DFT (PBEsol) predicts that vanadium substituting for Zr (site 3 of 3) in ZrSiC2 in #156 (16.7% V) has a cell parameter a of 3.267 Å, a cell parameter along the c axis of 16.53 Å, a mean distance between the dopant and its 4 nearest neighbours of 1.984 Å and a relative variation of the volume per atom of -3.118 %. DFT (PBEsol) gives rock-salt cadmium(II) sulfide a cell parameter a of 5.391 Å. In the lab, CdS (Fm-3m) shows a = 5.464 Å (powder). DFT (PBE) gives Hf substituting for Ta (Hf_Ta) in δ-TaNi3 (1 in 8) a cell parameter a of 4.247 Å, a b of 5.132 Å, a cell parameter along the c axis of 4.572 Å, a mean distance between the dopant and its 12 nearest neighbours of 2.648 Å and a relative variation of the volume per atom of 0.677 %. DFT (PBEsol) predicts that Sc2InGaO6 in P-3m1 has a cell parameter a of 3.368 Å, a cell parameter along the c axis of 12.40 Å, a density of 5.049 g cm⁻³, a ⟨d_NN⟩ of 2.062 Å and a shortest interatomic distance of 1.944 Å.